Calculated properties

crystal	symmetry	case	functional	remark	result	measured
Eu3SiO	Pnma	-	DFT (PBE)	-	volume 23.6 Å³/atom	-
Ga3PdGd6	Immm	-	r2SCAN meta-GGA	-	energy of formation -0.57 eV/atom	-
Co2La2O3S2	I4/mmm	-	r2SCAN meta-GGA	-	density 5.88 g/cm³	-
Ag2RuO2(AsO4)	C2/m	-	r2SCAN meta-GGA	-	density 6.03 g/cm³; energy above competing phases 64 meV/atom; cohesive energy 4.04 eV/atom	-
BiNaCs2I6	I4/m	-	r2SCAN+rVV10	-	density 4.65 g/cm³; energy above competing phases 17 meV/atom; cohesive energy 2.61 eV/atom	-
HgTiB	P6_3/mmc	-	r2SCAN meta-GGA	-	net moment 0.00 μB/atom	-
ZrBa2GeO6	Fm-3m	-	r2SCAN meta-GGA	-	volume 13.2 Å³/atom	-
ZrFe6Ge6	P6/mmm	-	r2SCAN meta-GGA	-	largest atomic moment 2.54 μB; magnetisation 0.00 T; size of the spin polarisation at Fermi level 0.0 %; lead of parallel spins over the best other order -33 meV per magnetic atom	ordered moment = 1.96 μB (for Fe, 2 K, powder neutron diffraction)
TiTa3B2N2	Pmmn	-	r2SCAN meta-GGA	-	density 12.44 g/cm³; energy above competing phases 87 meV/atom; cohesive energy 7.49 eV/atom; states at Fermi level 0.35 per eV per atom	-
CuPdFe	Imm2	-	DFT (PBE)	-	net moment 1.08 μB/atom	-
AlYB2O6	C2/c	-	DFT (PBE)	-	density 4.39 g/cm³; energy above competing phases 58 meV/atom; cohesive energy 6.74 eV/atom	-
PtLaAsO6	P312	-	r2SCAN meta-GGA	-	bulk modulus 164 GPa	-
BaSi5PN9	P1	-	r2SCAN meta-GGA	-	energy of formation -1.21 eV/atom	-
EuNiIr	Cmcm	-	r2SCAN meta-GGA	-	volume 17.1 Å³/atom	-
PCl5SO3	R3	-	r2SCAN+D4	-	energy of formation -0.97 eV/atom	-
K4CO5	P2_1	-	DFT (PBEsol)	-	volume 16.8 Å³/atom	-
CrBaO3	P4/mbm	-	r2SCAN+U	-	calculated least direct gap 0.57 eV	-
PdMgBr6	C2	-	r2SCAN+rVV10	-	net moment 0.00 μB/atom	-
NaTlCl2	P63/mmc	-	r2SCAN+rVV10	-	net moment 0.00 μB/atom	-
WCu2O4	I4_1/a	-	r2SCAN+U	-	calculated band gap 2.92 eV	WCu2O4 (P1): band gap = 1.97 eV (powder, diffuse reflectance)
LiFeF3	Fddd	-	r2SCAN+U	the magnetic order is undecided	largest atomic moment 3.44 μB; magnetisation 0.79 T; lead of parallel spins over the best other order 0.0 meV per magnetic atom	-
RbInTeSe	Imm2	-	r2SCAN+rVV10	-	calculated band gap 0.54 eV	-
β-sodium ferrite	-	transition: Néel	r2SCAN fit to orders, Monte Carlo	-	Néel temperature by the fit to orders 1031 K	Néel temperature = 723 K (β, weak ferromagnetism sets in at same temperature)
pyrochlore Mo2Sm2O7	-	-	r2SCAN meta-GGA	-	energy of formation -2.88 eV/atom	-
defect chalcopyrite zinc thiogallate	-	-	DFT (PBE)	-	volume 21.6 Å³/atom	-
Pd4Gd	I4/m	-	r2SCAN meta-GGA	-	volume 17.1 Å³/atom	-
HgSi2O5	C2	-	r2SCAN meta-GGA	-	electronic permittivity by r2SCAN 2.57	-
TiV4O5	P-1	-	r2SCAN meta-GGA	-	energy of formation -2.25 eV/atom	-
MnBe2O3	Cmc2_1	-	r2SCAN+U	-	energy above competing phases 42 meV/atom	-
KBa2Ta3O10	Amm2	-	HSE06 hybrid DFT	-	calculated band gap 3.21 eV	KBa2Ta3O10 (phase not stated): band gap = 3.5 eV (powder)
RuCsP	P4/nmm	-	r2SCAN+rVV10	-	net moment 0.04 μB/atom	-
Ge2W5As2Te10	P3m1	-	r2SCAN+rVV10	-	net moment 0.00 μB/atom	-